First-principles data

## Ga₅AlP₆ in Cm, +2% biaxial strain parallel to (100)
PET-OMAD-S (machine-learned potential) results
volume: 21 Å³ per atom

## ZnMg in Fd-3m
GGA-PBE results
volume: 18 Å³ per atom

## alpha-quartz silicon dioxide, +1.2% biaxial strain parallel to (0001)
Tersoff (force field) results
volume: 14 Å³ per atom
measured: unstrained SiO2 (P3121): volume = 12.56 Å³/atom (diffraction)

## WMo3S8 in Cm, -1% uniaxial strain along [010]
GFN1-xTB (tight binding) results
remark: doubtful: it relaxed to a cell whose proportions differ from the given one's by over 8%
volume: 17 Å³ per atom

## Zn₃CdO₄ in I-42m
GGA-PBEsol results
volume: 13 Å³ per atom

## BiSb₃Te₆ in R3m, under uniaxial strain of -3.6% in the [1-100] direction
PBE+D3 results
volume: 33 Å³ per atom

## Cr5Te8 in P-3m1, at 1 GPa
DFT-LDA results
volume: 23 Å³ per atom

## NiCoGeSi in Pmn2₁
r²SCAN results
volume: 12 Å³ per atom

## WTaCN in Pmm2, under uniaxial strain of +3% in the [001] direction
rev-vdW-DF2 results
volume: 11 Å³ per atom

## AlGaP₂ in Ima2
GFN1-xTB (tight binding) results
volume: 22 Å³ per atom

## MnCrTe₂ in P-3m1
MACE-MPA-0 (machine-learned potential) results
remark: doubtful: it relaxed to a cell whose proportions differ from the given one's by over 8%
volume: 23 Å³ per atom

## monoclinic lanthanum orthotantalate
GGA-PBEsol results
volume: 13 Å³ per atom
measured: volume = 13.59 Å³/atom (diffraction)

## C14 Laves phase Fe₂Ti in P6₃/mmc, -2.4% biaxial strain parallel to (0001)
RPBE results
remark: doubtful
volume: 13 Å³ per atom
measured: unstrained Fe2Ti (P63/mmc): volume = 13.00 Å³/atom (diffraction)

## delafossite copper indium oxide
GGA-PBE results
volume: 14 Å³ per atom
measured: volume = 13.60 Å³/atom (diffraction)

## Ti₂ZrN₃ in C2/m, +2.4% biaxial strain parallel to (010)
r²SCAN results
volume: 11 Å³ per atom

## Ni₃PdGe₄ in Pm
GGA-PBE results
volume: 14 Å³ per atom

## Ti₂CSi in Pmmn, pressurized to 12 GPa
PET-MAD-S 1.6 (machine-learned potential) results
volume: 12 Å³ per atom

## rock-salt titanium mononitride
revTPSS results
volume: 10 Å³ per atom
measured: volume = 9.51 Å³/atom (diffraction)

## lanthanum orthoniobate in Pmc2₁
GGA-PBE results
volume: 14 Å³ per atom
measured: LaNbO4 (C2/c): volume = 13.95 Å³/atom (diffraction)

## Al₆P₄SbAs in Pm
GGA-PBEsol results
volume: 22 Å³ per atom

## Nb₂TiHf₃N₆ in C2/m, under uniaxial strain of +1.5% in the [001] direction
GGA-PBE results
volume: 11 Å³ per atom

## NaCl-type lanthanum mononitride
PBE+D4 results
volume: 18 Å³ per atom
measured: volume = 18.62 Å³/atom (diffraction)

## CoNiAl2 in P4/mmm
GGA-PBE results
volume: 12 Å³ per atom

## Ga₂CO in P-6m2
GGA-PBEsol results
volume: 12 Å³ per atom

## cubic perovskite caesium cadmium fluoride, +1% biaxial strain parallel to (111)
DFT-LDA results
volume: 17 Å³ per atom

## α-quartz germanium oxide
rigid-ion Morse (force field) results
volume: 17 Å³ per atom
measured: volume = 13.54 Å³/atom (298 K, diffraction)

## CdMg in P3m1
GGA-PBE results
volume: 22 Å³ per atom
measured: CdMg (Pmma): volume = 21.31 Å³/atom (diffraction)

## Ti₃HfN₄ in R-3m, under uniaxial strain of +2% in the [0001] direction
GFN1-xTB (tight binding) results
volume: 10 Å³ per atom

## tetragonal barium dioxide in I4/mmm, +1% biaxial strain parallel to (110)
GGA-PBE results
volume: 17 Å³ per atom
measured: unstrained BaO2 (I4/mmm): volume = 16.52 Å³/atom (diffraction)

## LuYO₃ in R32
vdW-DF-cx results
volume: 14 Å³ per atom

## tetragonal PbTiO3 in P4mm, -0.8% biaxial strain in the (001) plane
PET-MAD-S 1.6 (machine-learned potential) results
volume: 13 Å³ per atom
measured: unstrained PbTiO3 (P4mm): volume = 12.67 Å³/atom (158 K, diffraction)

## WHfO₄ in P2₁, under uniaxial strain of +2.4% in the [100] direction
r²SCAN results
volume: 11 Å³ per atom